First-principles data

| Formula | Symmetry | System | observed | Theory | Remark | Result |
|---|---|---|---|---|---|---|
| RhPd | P3m1 | - | - | r2SCAN | - | volume 14 A^3/atom |
| BaIn2Ga2 | I4/mmm | at 2 GPa | - | HSE06 | - | volume 25 A^3/atom |
| NbRhSn half-Heusler | - | uniaxial strain ∥ [111]: +1.5%, transverse dimensions constant | - | PET-MAD-S 1.6 (machine-learned potential) | - | energy relative to the unstrained structure 3.127 meV atom⁻¹; uniaxial tensile stress (negative in compression) 3.339 GPa |
| bcc Nb | - | [001] axis strained uniaxially by +1.5% | unstrained Nb (Im-3m): volume 18.56 Å³/atom (diffraction) | BLYP | - | volume 19 A^3/atom |
| RbKZnSn | P2_1/m | under biaxial strain of +3.6% in the (001) plane | - | HSE06 | - | minimum optical phonon frequency ω_min at the Γ point (imaginary modes negative) 39.62 cm-1 |
| Ti3MoNi2 | P4/mmm | - | - | SG4 | - | density of states N(E) averaged over approximately EF ± 0.2 eV 1.157 states/eV per atom |
| Ta2Zr3 | Fmmm | - | - | HSE06 | - | volume 21 A^3/atom |
| Ga4TeS3 | P3m1 | - | - | r²SCAN+rVV10 | - | calculated bandgap energy 0.6 eV |
| L12 Fe3Ga | Pm-3m | - | - | optB86b-vdW | - | formation enthalpy -0.1 eV atom⁻¹ |
| ScBi2S4Br | C2/m | - | - | r2SCAN | - | volume 25 A^3/atom |
| HfNb2Si2C5 | R3m | - | - | PBEsol | - | minimum optical phonon frequency ω_min at the Γ point (imaginary modes negative) 36.42 cm-1 |
| Rb2CaZnF6 | Fm-3m | - | - | PET-MAD-S 1.6 (machine-learned potential) | - | minimum optical phonon frequency ω_min at the Γ point (imaginary modes negative) 74.50 cm-1; orientation-averaged phonon thermal conductivity at 300 K 2.049 W m⁻¹ K⁻¹; mean phonon thermal conductivity κph at 300 K, excluding phonon-isotope scattering 2.055 W m⁻¹ K⁻¹ |
| LaCuS2 | P3m1 | at 3 GPa | - | PBEsol | without LO-TO splitting | maximum zone-center phonon frequency (no LO-TO splitting) 346 cm-1 |
| Au4AgIn | C2/m | [001] axis strained uniaxially by -1.6% | - | r2SCAN | - | largest Ag–ligand distance in the first coordination shell 3.060 angstrom; mean ε_trans 0.707 % |
| K2GeCl6 | I4/m | +3% shear, axes [100] and [001] | - | HISS+SOC | - | calculated bandgap energy 3.9 eV |
| Ag2InBSe4 | I-4 | - | - | PET-OMAD-S (machine-learned potential) | without LO-TO splitting | maximum zone-center phonon frequency (no LO-TO splitting) 531 cm-1 |
| L12 Pt3Sn | Pm-3m | - | formation enthalpy -200.8 kJ/mol (298 K, direct calorimetry) | r2SCAN | - | formation enthalpy -0.4 eV atom⁻¹ |
| Ag2LaCu | F-43m | - | - | PBEsol | - | minimum optical phonon frequency ω_min at the Γ point (imaginary modes negative) 61.90 cm-1 |
| tI16-B2CO | - | at 10 GPa | - | LDA | - | volume 6 A^3/atom |
| TiTa2W3N6 | P3m1 | - | - | PBEsol | - | formation enthalpy -0.9 eV atom⁻¹ |
| Hf2Mn3Fe | R-3m | [0001] axis strained uniaxially by +1% | - | PBEsol | - | volume 14 A^3/atom |
| Cu3PSe4 | I-42m | - | Cu3PSe4 (Pmn21): volume 20.39 Å³/atom (diffraction) | optPBE-vdW | - | volume 22 A^3/atom |
| TaW2N3 | P4/mmm | - | - | optB86b-vdW | - | formation enthalpy -0.7 eV atom⁻¹ |
| Ti4CN2 | I-4m2 | - | - | PET-MAD-S 1.6 (machine-learned potential) | - | volume 11 A^3/atom |